Compound & Space group & observed & Functional & Volume [Å³/atom] \\
\hline
WLiBr5 & C2/m, monoclinic & - & r2SCAN+rVV10 & 25.9 \\
VMgRb2Cl6 & Pmma, orthorhombic & - & r2SCAN & 26.3 \\
ReVSrO6 & P4/nmm, tetragonal & - & r2SCAN+U & 12.4 \\
PbS (lead(II) sulfide) & I41/amd, tetragonal & PbS (Fm-3m): volume = 26.06 Å³/atom (250 K, diffraction) & r2SCAN+rVV10 & 25.9 \\
Be4Ni3Mn & R-3m, rhombohedral & - & r2SCAN+rVV10 & 9.0 \\
BiYSe3 & Pnma, orthorhombic & - & PBE & 27.1 \\
V4O7 (tetravanadium heptoxide) & I-4, tetragonal & V4O7 (P-1): volume = 10.04 Å³/atom (diffraction) & PBE & 13.7 \\
ordered AuI0.75Cl0.25 & Cmm2, orthorhombic & - & rev-vdW-DF2 & 30.4 \\
Ti6NaH2Cl14 & P-3m1, trigonal & - & r2SCAN+rVV10 & 21.5 \\
NaNbS2 & P63/mmc & volume = 17.81 Å³/atom (diffraction) & HSEsol & 17.3 \\
MoH2 & P63mc & - & r2SCAN & 6.9 \\
V5Si3 (pentavanadium trisilicide) & P63/mcm, hexagonal & V5Si3 (I4/mcm): volume = 13.21 Å³/atom (diffraction) & r2SCAN & 13.1 \\